First-principles data

formula, symmetry, system, lab value, method, remark, result
MgHgZnSe₃, P3m1, -3% (112̄0) biaxial strain, -, HSE06, -, calculated band gap 1.17 eV
CuAg₂C₃N₃S₃, Cm, -, -, PET-OMAD-S (machine-learned potential), -, volume 19.8 Å³/atom
CdLaYAl, F4̄3m, -, -, LDA (VWN), -, density of states within about 0.2 eV of the Fermi level 0.915 states/eV per atom; mean Fermi velocity 2.725 10⁵ m/s
TiVGe, Ima2, -, -, r2SCAN, -, electron-phonon coupling constant λ 0.396; electrons' mean free path at 300 K 3.180 nm
GdAsO₄, I4₁/amd, shear strain of +3.38% between the [110] and [001] directions, -, r2SCAN, -, lowest optical phonon at the zone centre (negative if imaginary) 87.80 cm⁻¹
NbS₂F₂, P1̄, under 2 GPa, -, rVV10, -, lowest optical phonon at the zone centre (negative if imaginary) 121.8 cm⁻¹
CuInTe₂, Cm, -, CuInTe2 (I-42d): volume 29.33 Å³/atom (diffraction), BEEF-vdW, -, volume 32.1 Å³/atom
CrAu₅, P2/m, -, -, r2SCAN+rVV10, not the ground state, volume 16.9 Å³/atom
Pt₃PdSi₂, Cm, -, -, vdW-DF-cx, -, density of states within about 0.2 eV of the Fermi level 0.471 states/eV per atom
Hf₂V₃Co, R3̄m, "ε_[112̄0] = +2%, uniaxial", -, r2SCAN, without LO-TO splitting, highest zone-center phonon frequency 327 cm-1
VNb₂CN₂, Amm2, -, -, PBEsol, -, "density of states within about 0.2 eV of the Fermi level 0.491 states/eV per atom; shear modulus (Hill average) 197.4 GPa; Young's modulus (Hill average) 490.7 GPa; Drude plasma energy (mean over directions) 3.304 eV; resistivity times mean free path, ρλ (mean over directions) 14.33 10⁻¹⁶ Ω m²; Poisson's ratio (Hill average) 0.243"
δ-Pd2Al3, P-3m1, -1% biaxial strain in the (11-20) plane, -, PBEsol, -, lowest optical phonon at the zone centre (negative if imaginary) 147.3 cm⁻¹
C4F12P2, P-1, at 1 GPa, -, HSE06+D3(BJ), without LO-TO splitting, highest zone-center phonon frequency 1238 cm-1
KO, P6₃/mmc, -, KO (Cmce): volume 19.10 Å³/atom (diffraction), vdW-DF3-opt2, -, volume 17.3 Å³/atom
Ag₃As, Pmmn, -, -, r2SCAN-L, -, volume 18.2 Å³/atom
AgAl3As2Te2, P-4m2, +0.8% biaxial strain in the (100) plane, -, r2SCAN, without LO-TO splitting, highest zone-center phonon frequency 374 cm-1
V2MnFeRu4, I4/mmm, -, -, r2SCAN, -, net magnetic moment 1.00 μB/atom
InGa₂As₃, Cmc2₁, -, -, PET-MAD-S 1.6 (machine-learned potential), -, mean lattice thermal conductivity at 300 K 16.86 W/(m K); mean lattice thermal conductivity at 300 K with a single isotope of each element 16.98 W/(m K)
SnPb₃Te₄, Pm3̄m, -, -, PET-OMAD-S (machine-learned potential), -, volume 32.9 Å³/atom
WMoIrPt, Pmmm, -, -, LDA, -, formation energy -0.31 eV/atom
SrZnAgSn2, I-4m2, -, -, PET-OMat-S (machine-learned potential), -, volume 25.8 Å³/atom
GdCuOSe, P4/nmm, -, -, r2SCAN, -, largest spin moment on one atom 6.912 μB
ZnHfN2, P3m1, at 5 GPa, -, r2SCAN, -, lattice constant a 3.216 Å; lattice constant c 5.235 Å; density 9.631 g/cm³; mean distance to the nearest neighbour 2.011 Å; shortest distance from Zn to its first shell of neighbours 1.916 Å; longest distance from Zn to its first shell of neighbours 2.116 Å
CuAgAl₂S₂Se₂, P1, -, -, MACE-MPA-0 (machine-learned potential), -, bulk modulus 61 GPa